## CuAg3Si2Se6 (P1), pressure: 0.5 GPa
GGA-PBEsol results
lowest zone-centre optic mode frequency (negative when imaginary): 27.30 cm-1

## RbLiBr2 (Immm), pressure: 6 GPa
GGA-PBEsol results
ε_s: 5.2

## cubic RbTaO3, lattice parameters set to KTaO3 values
PBEsol+SOC results
computed band-gap energy: 1.93 eV

## MgCdPb2N4 (I-4)
r²SCAN results
computed band-gap energy: 0.00 eV

## NiAl (P3m1)
GGA-PBEsol results
formation enthalpy: -0.26 eV/atom
expt.: NiAl (β′, Pm-3m): formation enthalpy -118 kJ/mol (298 K)

## Zr4Ag4AlGa3 (Imm2)
r²SCAN results
remark: doubtful: the cell and its end members may not have kept one structure
ΔH_mix relative to ZrAgAl (P-6m2) and ZrAgGa (P-6m2): -0.451 meV per atom

## ZrTi2Si2 (P4/mbm)
GGA-PBEsol results
C33: 207.5 GPa
C44: 105.8 GPa
Poisson's ratio (Hill): 0.222
polycrystalline longitudinal elastic wave velocity v_l: 7.413 km/s
shear sound speed (polycrystalline): 4.432 km/s
Debye temperature derived from elastic moduli: 580.7 K

## NiWO4 (P2/c), (010) in-plane biaxial strain of +1.5%, no out-of-plane cell relaxation
optB88-vdW results
remark: not the ground state
maximum spin magnetic moment on a single atom: 1.573 μ_B
expt.: unstrained NiWO4 (P2/c): ordered moment 2.25 μB (single crystal, for Ni, single-crystal neutron diffraction)

## YScC (P2/m)
HSE06 results
mean atomic volume: 20.3 Å3/atom

## Na3InP2 (Ibam)
r²SCAN results
lowest zone-centre optic mode frequency (negative when imaginary): -28.92 cm-1
mean electronic dielectric constant ε_∞: 6.633
n_∞ (orientational average): 2.576

## AgHgBiF6 (P3)
GGA-PBEsol results
G_Hill: 21.95 GPa
Young's modulus E in the Hill approximation: 61.18 GPa
C11: 130.5 GPa
C12: 83.10 GPa
C13: 77.97 GPa

## Rb2CsTeH (P4/mmm)
PET-OMat-S (machine-learned potential) results
mean atomic volume: 38.6 Å3/atom

## La2Mn2O3S2 (I4/mmm)
LDA results
magnetic moment per atom: 0.00 Bohr magnetons per atom

## AuGaTe2 (I-42d), on the lattice of AuInTe2
r²SCAN results
avg. NN distance r_NN: 2.772 Å
average Ga-site bond length (4 nearest neighbors): 2.757 Å

## Mo2RuNi (Pmmm)
r²SCAN results
λ_ep: 0.677
electron mean free path at room temperature: 5.175 nm

## zinc-blende CdS, ε_[001] = +1%, uniaxial
rVV10 results
mean atomic volume: 26.3 Å3/atom
expt.: unstrained CdS (F-43m): volume 24.81 Å³/atom (diffraction)